{"formula": "Ti3NbCu2", "sg": "P4/mmm", "case": "(100)-plane biaxial strain: +1.2%", "xc": "vdW-DF-C09", "computed E_gap [eV]": 0.0}
{"formula": "ordered In0.375Al0.625Sb0.875As0.125", "sg": "R3m", "case": "at the lattice parameters of Ga3Al5Sb7As", "xc": "r²SCAN", "computed E_gap [eV]": 0.2}
{"formula": "SbTaO4", "sg": "Cmc21", "xc": "PBEsol", "computed E_gap [eV]": 2.3, "experiment": "SbTaO4 (Pna21): band gap = 3.7 eV (powder, diffuse reflectance)"}
{"formula": "La3Pt2O7", "sg": "I4/mmm", "xc": "HSE06", "computed E_gap [eV]": 0.0}